PBEsol predicts that tetragonal BiCoS₃ (P4mm, tetragonal) (under uniaxial strain of +1% in the [001] direction) has an atomic volume of 19.4 Å3/atom.
PBE+D3(BJ) predicts that trigonal CuSb₂GaTe₅ (P3m1, trigonal) has a formation enthalpy of -0.11 eV atom⁻¹.
PBEsol gives hexagonal Pt₂Bi₃ (P6₃/mmc, hexagonal) an atomic volume of 24.5 Å3/atom.
PBE gives tetragonal Fe₅CoPtNi (P4/mmm, tetragonal) (under uniaxial strain of +1.6% in the [010] direction) a near-Fermi-level density of states (DOS, window half-width ≈ 0.2 eV) of 0.966 states/eV per atom, a spin polarization near the Fermi level of -48.70 % and a maximum site-projected spin moment of 2.632 μB.
r2SCAN gives monoclinic Ta₂Nb₂CN₃ (Cm, monoclinic) a shortest N–neighbor distance in the first coordination shell of 2.178 Å and a longest N bond length in the first coordination shell of 2.358 Å.
PBEsol gives monoclinic Zn₂SiGeP₄ (Pc, monoclinic) (under biaxial strain of +2.4% in the (010) plane) an atomic volume of 19.9 Å3/atom.
SevenNet-l3i5+D3(BJ) (machine-learned potential) gives orthorhombic Na₂SnO₂ (P2₁2₁2₁, orthorhombic) a formation enthalpy of -1.51 eV atom⁻¹.
PBE gives an isolated sheet of BiSb₃S₆ (remark: doubtful) an ionization energy of 5.42 eV.
MEAM (force field) gives cubic TiCo (Pm3̄m, cubic) (under biaxial strain of -4.5% in the (001) plane) (remark: without LO-TO splitting) a maximum zone-center phonon frequency (no LO-TO splitting) of 305 cm-1.
r2SCAN predicts that orthorhombic SnSi₃Ge₄ (Pmm2, orthorhombic) (under biaxial strain of -3% in the (001) plane) has an atomic volume of 22.0 Å3/atom.
GFN1-xTB (tight binding) predicts that InGaN2 (Pmc21) (+1.5% uniaxial strain along [010]) has a strain energy of 1.086 meV atom⁻¹ and a σ (uniaxial, tension positive) of 1.572 GPa.
Measurements on unstrained Ni3S2 (R32) find a highest zone-centre phonon of 351 cm⁻¹ (Raman). PBE predicts that Ni3S2 (R32) (+3% biaxial strain in the (0001) plane) (remark: without LO-TO splitting) has a maximum zone-center phonon frequency (no LO-TO splitting) of 311 cm-1.
mBJ gives Tl2MgZnH6 (Fm-3m) (+2.4% biaxial strain in the (110) plane) a CBM effective mass of 0.31 mₑ.
PBEsol predicts that orthorhombic Nb₂WCrN₄ (Amm2, orthorhombic) (under biaxial strain of +2% in the (001) plane) has a unit-cell edge length a of 2.927 Å, a cell length b of 5.705 Å, a lattice constant c of 9.780 Å, a mass per unit volume of 9.714 g cm⁻³, an average distance from each atom to its closest neighbor of 2.158 Å and a shortest N–neighbor distance in the first coordination shell of 2.147 Å.
PBE predicts that orthorhombic ZrTiSi₂ (Pmm2, orthorhombic) (at a pressure of 5 GPa) has a volume change of -4.116 %.
r2SCAN gives trigonal In₂GaP₃ (P3m1, trigonal) (constrained to the In₂GaAs₃ lattice) a stiffness matrix element C33 of 105.6 GPa, a stiffness matrix element C44 of 32.27 GPa, a ν (Hill average) of 0.177, a longitudinal sound speed in the polycrystalline material of 4.701 km s⁻¹, a transverse sound velocity v_t of the polycrystalline aggregate of 2.946 km s⁻¹ and an elastic-constant Debye temperature T_D of 323.6 K.
r2SCAN predicts that Pb2Si (Imm2) has a longest Pb bond length in the first coordination shell of 2.997 Å.
MACE-MPA-0+D3(BJ) (machine-learned potential) predicts that monoclinic LaY₂ScO₆ (Cm, monoclinic) has a formation enthalpy of -3.68 eV atom⁻¹.
r2SCAN gives monoclinic H₂CdGeO₄ (Pm, monoclinic) (-3% biaxial (001) strain at constant perpendicular cell length) a hole effective mass (harmonic mean over directions) of 1.496 mₑ.
Experiment gives AuSn (NiAs type, P63/mmc) at ambient pressure a = 4.328 Å. Experiment gives AuSn (δ, NiAs type, P63/mmc) at ambient pressure a density of 11.74 g/cm³. PBEsol gives delta-AuSn (at a pressure of 4 GPa) a unit-cell edge length a of 4.272 Å, a lattice constant c of 5.485 Å, a mass per unit volume of 12.09 g cm⁻³, an average distance from each atom to its closest neighbor of 2.782 Å, a shortest Au–neighbor distance in the first coordination shell of 2.743 Å and a longest Au bond length in the first coordination shell of 2.822 Å.
MACE-MPA-0 (machine-learned potential) gives NbAu (P4/mmm) (remark: without LO-TO splitting) a maximum zone-center phonon frequency (no LO-TO splitting) of 129 cm-1.
In the lab, unstrained LiTaO3 (R3c) shows a smallest direct gap of 4.9 eV (298 K). PBEsol gives ferroelectric LiTaO3 (R3c) (-1.6% uniaxial strain along [0001]) a calculated min. direct gap of 3.870 eV.
PBE predicts that monoclinic Tl₂BiSbTe₄ (C2/m, monoclinic) has a shortest Sb–neighbor distance in the first coordination shell of 3.111 Å and a longest Sb bond length in the first coordination shell of 3.116 Å.
PBE+U gives rhombohedral Co₂Re₂O₇ (R3̄m, rhombohedral) a magnetic moment of 0.07 Bohr magnetons per atom.
As measured, LaAs (Fm-3m) at ambient pressure has a volume of 29.09 Å³/atom (diffraction). LDA gives cubic LaAs (F4̄3m, cubic) (at a pressure of 1 GPa) an atomic volume of 36.3 Å3/atom.
PBEsol predicts that hexagonal TaCr₂ (P6₃/mmc, hexagonal) (at a pressure of 10 GPa) has a volume change of -3.498 %.
PBE gives tetragonal MnNi₃ (P4/mmm, tetragonal) (under uniaxial strain of +1.6% in the [001] direction) an average transverse strain of -0.572 %.
PBEsol gives rhombohedral LiVTe₂ (R3̄m, rhombohedral) a calculated bandgap of 0.00 eV.
r2SCAN gives rhombohedral Na₂Sb₄O₁₁ (R3̄c, rhombohedral) an atomic volume of 11.8 Å3/atom.
PBE predicts that ScAlO3 (R3c) has a formation enthalpy of -3.23 eV atom⁻¹.
r2SCAN gives Hg2SSe (P3m1) (-1% uniaxial strain along [0001]) a strain energy of 0.543 meV atom⁻¹ and a σ (uniaxial, tension positive) of -0.598 GPa.
HSE06@PBE predicts that orthorhombic Ga₂BAs₃ (Imm2, orthorhombic) has a calculated min. direct gap of 1.296 eV.